First-principles data

Q: What does SCAN+rVV10 give for Ag$_{5}$Cu$_{4}$ (space group Fmm2, #42)?
A: The density of states within about 0.2 eV of the Fermi level is 0.254 states/eV per atom.

Task: estimate the HSE06 result for CoAgAl$_{2}$ (space group Cmme, #67).
Answer: volume 14 Å³/atom

Task: estimate the rSCAN result for a neutral Nb-on-In antisite in NbV4In (space group F-43m) (24-atom cell).
Answer: density of states within about 0.4 eV of the Fermi level 1.119 states/eV per atom

Task: estimate the PBEsol result for ScMnS2 (space group P4/mmm).
Answer: net moment 1.1 μB/atom

Task: estimate the PBEsol result for the point defect Cu$_{\mathrm{Ni}}$ in MgNiSi$_{3}$ (space group C2/m, #12) (1-in-10 replacement).
Answer: density of states within about 0.4 eV of the Fermi level 0.251 states/eV per atom

Q: What does r2SCAN+rVV10 give for Ti$_{3}$Fe$_{2}$Ru$_{4}$Si$_{3}$ (space group Imm2, #44)?
A: The volume is 13 Å³/atom.

Task: estimate the SOGGA result for PdTe2 (space group P-3m1).
Answer: density of states within about 0.4 eV of the Fermi level 0.464 states/eV per atom

Task: estimate the r²SCAN result for the point defect Na$_{\mathrm{Sr}}$ (15-fold site) in Sr$_{3}$PtSn$_{3}$ (space group P$\bar{1}$, #2) (1-in-12 replacement).
Answer: lattice constant a 4.803 Å, lattice constant b 6.390 Å, lattice constant c 15.03 Å, mean distance from the doped site to its 15 nearest neighbours 3.620 Å and change in volume per atom -0.755 %

Task: estimate the PBEsol result for FeNi$_{5}$P (space group P4/mmm, #123).
Answer: volume 11 Å³/atom

Q: What does HSE06 give for a (100)-oriented surface of Ag$_{4}$Zn$_{2}$Ga$_{5}$ (space group C2/m, #12) (9.5 Å thick film) (remark: doubtful)?
A: The work function is 4.3 eV.

Q: What does optB86b-vdW give for chalcopyrite CuBS$_{2}$?
A: The theoretical widest gap near the Fermi level is 1.750 eV and the theoretical gap between filled and empty levels is 1.750 eV.
Measurements on CuBS2 (I-42d) find a band gap of 3.61 eV (powder, UV-Vis diffuse reflectance).

Q: What does r²SCAN give for the (001) surface of Sr2La2O5 (space group Cmce) (10.2 Å film)?
A: The ionization energy is 4.0 eV.

Q: What does PBEsol give for Sr$_{2}$NiCu$_{3}$Si$_{2}$ (space group P3m1, #156)?
A: The lowest optical phonon at the zone centre (negative if imaginary) is 50.52 cm⁻¹.

Task: estimate the PET-MAD-S 1.6 (machine-learned potential) result for Ca$_{2}$C$_{2}$At (space group C2/c, #15).
Answer: lowest optical phonon at the zone centre (negative if imaginary) 52.54 cm⁻¹

Task: estimate the SevenNet-l3i5 (machine-learned potential) result for Sr$_{4}$RhPt (space group C2/c, #15).
Answer: energy of formation -0.5 eV/atom

Q: What does SevenNet-0 (machine-learned potential) give for the point defect O$_{\mathrm{N}}$ in La$_{9}$In$_{3}$N$_{2}$ (space group P$\bar{3}$m1, #164) (1-in-4 replacement)?
A: The substitution energy is -2.5 eV.